ZrRb₄Se₄ (P4̄3m), -2% biaxial strain in the (110) plane by GGA-PBEsol (remark: doubtful) => reciprocal of the direction-averaged inverse hole effective mass 4.591 m₀
stannite Cu2HgSnSe4 (I-42m), +2.25% shear strain between [001] and [110] by r²SCAN => calculated band gap 0.00 eV [lab value: unstrained Cu2HgSnSe4 (tetragonal, I-42m): band gap 0.17 eV]
SiGe₅N₈ (Pm), -3% biaxial strain in the (001) plane by PBEsol+D3(BJ) => electron band mass 0.31 m₀
Sn₈CuAu (C222), +2% uniaxial strain along [100] by MACE-MPA-0 (machine-learned potential) => E(ε) − E(0) 1.169 meV per atom, tension-positive uniaxial stress 0.735 GPa
half-Heusler BiPdY by MACE-MPA-0 (machine-learned potential) => incompressibility 75 GPa
NbTaN₂ (Pm) by r²SCAN => density of states within about 0.4 eV of the Fermi energy 0.072 states/eV per atom
Cr2Cl5 (C2/c) by GGA-PBE => E_f -0.97 eV per atom
Ti₃Bi₄O₁₂ (C2/m), at 12 GPa by GGA-PBE => cell length a 5.387 angstrom, b lattice parameter 5.342 angstrom, c-axis length 16.08 angstrom, theoretical density 8.514 g/cm^3, ⟨d_NN⟩ 1.991 angstrom, d_min(O–first shell) 1.756 angstrom [lab value: Ti3Bi4O12 (phase not stated) at ambient pressure: density 7.85 g/cm³ (298 K, orthorhombic crystals)]
V₂MnMg₂O₈ (C2/c) by PBE+U => cell length a 18.68 angstrom, b lattice parameter 5.969 angstrom, c-axis length 5.037 angstrom, conventional unit-cell parameter β 90.10 degrees
Mg3CdF8 (C2/m) by LAK => calculated E_g^dir 6.119 eV
AlLiS₂ (P3m1), -3% biaxial strain in the (0001) plane by GGA-PBEsol => E(ε) − E(0) 13.16 meV per atom, average in-plane normal stress (+ tensile, − compressive) -3.606 GPa
InNi₂Sb (Pmn2₁), -4.5% uniaxial strain along [001], other dimensions held by GGA-PBEsol => density of states within about 0.2 eV of the Fermi energy 0.439 states/eV per atom, E(ε) − E(0) 14.38 meV per atom, tension-positive uniaxial stress -6.359 GPa
H₂CoO₂ (C2/m) by LDA+U => magnetic moment per atom 0.00 Bohr magnetons per atom
ScN (Fm3̄m), at 9 GPa by GGA-PBEsol => cell length a 4.408 angstrom, theoretical density 4.574 g/cm^3, ⟨d_NN⟩ 2.204 angstrom, ⟨d⟩ from the Sc site to its 6 NNs 2.204 angstrom [lab value: ScN (NaCl type, Fm-3m) at ambient pressure: a = 4.496 Å (298 K); ScN (cubic, Fm-3m) at ambient pressure: density 4.21 g/cm³ (theoretical (fully dense) density)]
Cu₂PtAl (P2/m) by SCAN => density of states within about 0.2 eV of the Fermi energy 0.302 states/eV per atom, average band velocity magnitude at E_F 7.159 10⁵ m/s
L12 Pd3Fe (Pm-3m) by GGA-PBEsol => lowest zone-center optical phonon frequency (negative if imaginary) 135.4 cm-1
ZnHgSTe (P3m1), +1.5% biaxial strain in the (0001) plane, other dimensions held by HSE => calculated E_g^dir 0.557 eV
Sb2S3, sheet, -1% biaxial strain in its plane by r2SCAN+D4 => ionization potential 6.29 eV
TiSiO₄ (R3m) by GGA-PBE => energy per atom referenced to the F4̄3m atomic arrangement 12.48 meV per atom, reciprocal of the direction-averaged inverse hole effective mass 1.521 m₀, ω_max(Γ) of the simulation cell 1152 cm-1
CdZnSSe (P3m1) by HSE06@PBE => calculated E_g^dir 2.154 eV [lab value: Cd0.5Zn0.5S0.5Se0.5 (wurtzite, P63mc): band gap 2.45 eV (film, 300 K, optical transmission)]
WMoO6 (P4cc), +0.5% biaxial strain in the (001) plane by HSE06@PBE => calculated E_g^dir 2.416 eV
BeLiAs (P4/nmm), -2% uniaxial strain along [100] by GLLB-SC => calculated E_g^dir 2.025 eV
HfS₂ (Fd3̄m), -1% biaxial strain in the (111) plane by PET-MAD-S 1.6+D3(BJ) (machine-learned potential) => E(ε) − E(0) 1.619 meV per atom, average in-plane normal stress (+ tensile, − compressive) -1.184 GPa
Al₂LaCsGe₂ (Pmm2) by GGA-PBEsol (remark: doubtful: it includes the strain energy of another functional's geometry) => E_f -0.25 eV per atom
Mg₂GeSiO₆ (R3) by MACE-MPA-0 (machine-learned potential) => elastic stiffness constant C44 85.19 GPa, Poisson's ratio ν_H in the Hill approximation 0.250, longitudinal sound velocity v_l (polycrystalline) 8.613 km s⁻¹, transverse acoustic velocity v_T in polycrystalline form 4.975 km s⁻¹, Debye temperature from elastic constants 775.1 K
Nb₂TaCN₂ (C2/m) by MACE-MPA-0 (machine-learned potential) => incompressibility 332 GPa
TiRuP (P-62m), on the lattice of ScRuP by GGA-PBEsol => calculated band gap 0.00 eV [lab value: unstrained TiRuP (P-62m): band gap 0 eV (a metal, no gap)]
SnGeTi₂O₈ (Pmmm), -0.8% uniaxial strain along [001] by rigid-ion Morse (force field) => atomic volume 10.5 Å3/atom
TiP (Fm3̄m) by MACE-MPA-0 (machine-learned potential) => polycrystalline shear modulus in the Voigt-Reuss-Hill approximation 89.44 GPa, Hill Young's modulus E_H 212.5 GPa, elastic stiffness constant C11 308.2 GPa, elastic stiffness constant C12 16.22 GPa, elastic stiffness constant C44 63.72 GPa, Poisson's ratio ν_H in the Hill approximation 0.188
Al₂YLaO₆ (R32) by GGA-PBEsol (remark: doubtful) => reciprocal of the direction-averaged inverse hole effective mass 0.976 m₀
Ti₃SrBa₂O₉ (P3̄m1) by SevenNet-l3i5 (machine-learned potential) => elastic stiffness constant C44 92.99 GPa, Poisson's ratio ν_H in the Hill approximation 0.249, longitudinal sound velocity v_l (polycrystalline) 7.254 km s⁻¹, transverse acoustic velocity v_T in polycrystalline form 4.194 km s⁻¹, Debye temperature from elastic constants 591.7 K
Cu₆Ca₂P₅ (I4/mmm), +2% biaxial strain in the (001) plane by GGA-PBE => density of states within about 0.4 eV of the Fermi energy 0.208 states/eV per atom, E(ε) − E(0) 4.803 meV per atom